At the GGA-PBEsol level, Hg$_2$Cd$_4$S$_4$TeSe [P1] (remark: doubtful: it relaxed to a cell whose proportions differ from the given one's by over 8%) shows an average volume per atom of 26.9 A^3/atom.
According to r²SCAN+rVV10+SOC, Y$_2$Si [I4/mcm] has a formation energy from the elements of -0.58 eV/atom.
At the PET-MAD-S 1.6 (machine-learned potential) level, ZrHfY$_4$N$_6$ [C2/m] (-3.6% biaxial strain in the (001) plane) (remark: without LO-TO splitting) shows a highest-frequency Γ mode without LO–TO splitting of 582 1/cm.
According to vdW-DF3-opt1, Sn$_2$TiS$_3$Se$_3$ [P3m1] has an average volume per atom of 22.9 A^3/atom.
At the LDA level, LuScAl4S8 [C2/m] (remark: doubtful: it includes the strain energy of another functional's geometry) shows a formation energy from the elements of -1.39 eV/atom.
At the r²SCAN+SOC level, Nb6VZn [I4/mmm] shows a mean density of states in a window of roughly ±0.2 eV centred on E$_F$ of 1.181 states/eV per atom.
According to r²SCAN, SnPb$_2$S$_2$Te [P$\bar{3}$m1] (remark: doubtful) has an effective mass of electrons of 0.14 m0.
According to PET-MAD-S 1.6 (machine-learned potential), MgSb2 [Immm] has an average volume per atom of 26.2 A^3/atom.
At the PET-OMAD-S+D3(BJ) (machine-learned potential) level, SbF$_3$ [Ama2] (at 1 GPa) shows an average volume per atom of 14.5 A^3/atom. Experiment gives SbF3 (Ama2) at ambient pressure a volume of 16.76 Å³/atom (diffraction).
At the r²SCAN level, NaMoCl6 [R-3] shows a mean density of states in a window of roughly ±0.2 eV centred on E$_F$ of 0.597 states/eV per atom, a spin polarization near the Fermi level of 100 % and a largest single-site spin moment (m$_{max}$) of 0.839 Bohr magnetons.
At the GGA-PBEsol level, GaSiCN [P3m1] shows a shear modulus (VRH average) of 143.0 GPa, a Hill-averaged Young's modulus of 348.3 GPa, a C$_{11}$ of 417.9 GPa, a C$_{12}$ of 115.2 GPa and a C$_{13}$ of 74.71 GPa.
According to HSE, Hf$_2$C [P$\bar{3}$1m] (on the lattice of Ta2C) has a mean density of states in a window of roughly ±0.2 eV centred on E$_F$ of 0.621 states/eV per atom.
At the GGA-PBEsol level, Ga$_2$CdZr [P4/mmm] shows a C$_{13}$ of 66.43 GPa, a C$_{33}$ of 188.6 GPa, a C$_{44}$ of 52.19 GPa, a Poisson's ratio (Hill) of 0.273, a longitudinal wave velocity of the polycrystalline aggregate of 4.739 km/s and a polycrystalline transverse sound velocity of 2.647 km/s.
At the LDA level, PdTiGe [P$\bar{6}$2m] shows an average volume per atom of 15.0 A^3/atom. In experiments on it, the volume is 15.52 Å³/atom (293 K, diffraction).
At the r²SCAN+D3(BJ) level, PdS2Cl6 [P-1] (at 3 GPa) (remark: doubtful: it relaxed to a cell whose proportions differ from the given one's by over 8%; without LO-TO splitting) shows a highest-frequency Γ mode without LO–TO splitting of 506 1/cm.
At the HSE level, CdZn3Hg2S5Se [Cm] shows a formation energy from the elements of -0.68 eV/atom.
According to r²SCAN, SnO$_2$ [C2/m] has an average volume per atom of 14.0 A^3/atom. As measured, SnO2 (P42/mnm) has a volume of 11.91 Å³/atom (diffraction).
According to HSE, B$_4$N$_2$AsP [Pm] (at 3 GPa) (remark: without LO-TO splitting) has a highest-frequency Γ mode without LO–TO splitting of 1059 1/cm.
According to HSE, SnCaS$_2$ [P4/mmm] has an average volume per atom of 23.9 A^3/atom.
According to r²SCAN+rVV10, AgPdTi$_2$ [Fm$\bar{3}$m] has an average volume per atom of 16.4 A^3/atom.
At the GGA-PBEsol level, GaAl$_2$SrSi [I4mm] shows an average volume per atom of 20.1 A^3/atom.
At the r²SCAN level, ε-SnAg$_3$ [Pmmn] (+0.75% uniaxial strain along [010]) shows a mean density of states in a window of roughly ±0.2 eV centred on E$_F$ of 0.249 states/eV per atom, an E(ε) − E(0) of 0.290 meV per atom and a uniaxial stress (tension positive) of 0.516 GPa.
According to GGA-PBEsol, CuCaBaGe [R3m] has a mean density of states in a window of roughly ±0.2 eV centred on E$_F$ of 0.869 states/eV per atom, a ⟨v$_F$⟩ of 2.653 10⁵ m/s, a shear modulus (VRH average) of 9.72 GPa, a Hill-averaged Young's modulus of 25.27 GPa, a C$_{11}$ of 58.06 GPa and a C$_{12}$ of 9.03 GPa.
According to HSE06+D3, InScS$_3$ [P2$_1$/m] (+1.5% uniaxial strain along [010]) has a calculated E$_g$ of 2.82 eV.